DFT results

Cu2HfS3 (space group P31c)
functional: DFT (r2SCAN)
shear modulus: 36 GPa
Young's modulus E: 95 GPa

Pb2ZrO6 (space group P42/mnm)
functional: DFT (r2SCAN)
B0: 167 GPa

Bi7Ta3O18 (space group C2/m)
functional: DFT (r2SCAN)
formation energy: -2.02 eV per atom

CsRh10Al8Te2 (space group P4/mmm)
functional: DFT (PBEsol)
surface energy of the most stable facet and termination: 0.22 J/m^2
WF of the most easily formed facet in its most stable termination: 1.32 eV

(10-11) Al4W3N8 surface (space group P63/mmc)
functional: DFT (r2SCAN)
E_surf: 2.08 J/m^2

SrTmCuS3 (space group Cmcm)
functional: DFT (r2SCAN)
theoretical density: 5.43 g/cc

cubic spinel Zn2GeO4 (space group Fd-3m), (111) surface
functional: DFT (r2SCAN)
E_surf: 1.34 J/m^2

SrRuO3 (space group Pnma), no spin
functional: DFT (r2SCAN)
mean atomic volume: 12.5 Å³ per atom
measured: SrRuO3 (Pnma): volume 12.08 Å³/atom (diffraction)

(10-14) BaPbTe2 surface (space group R-3m)
functional: r2SCAN+rVV10
ionisation energy: 4.66 eV

Fe3Al2 (space group Pmmm)
functional: DFT (r2SCAN)
maximum atomic magnetic moment μ_max: 2.81 μ_B
magnetisation μ0M: 1.25 T
abs(P(EF)): 36 %
energy change from FM to the most stable non-FM ordering: 14 meV per magnetic atom

(001) HfTiO4 surface (space group C2/c)
functional: the study of adsorption in HSE06+D4 (starting from r2SCAN's structures)
adsorption energy ΔE_H calculated with HSE06+D4: 0.14 eV

Ni17Cd6Sn3 (space group P-3)
functional: DFT (r2SCAN)
theoretical density: 9.39 g/cc
energy relative to competing phases: 109 meV/atom
E_coh: 3.63 eV per atom
density of states at the Fermi level: 0.74 per eV per atom

(110) KLa3S2F6 surface (space group P4mm)
functional: DFT (r2SCAN)
ionisation energy: 5.71 eV

Mo2MnSi2 (space group P4/mbm)
functional: DFT (r2SCAN)
mean atomic volume: 14.0 Å³ per atom

BaTeO2F4 (space group P1)
functional: DFT (r2SCAN)
mean atomic volume: 14.8 Å³ per atom

B11C12N9 (space group Pm)
functional: DFT (r2SCAN)
mean atomic volume: 9.3 Å³ per atom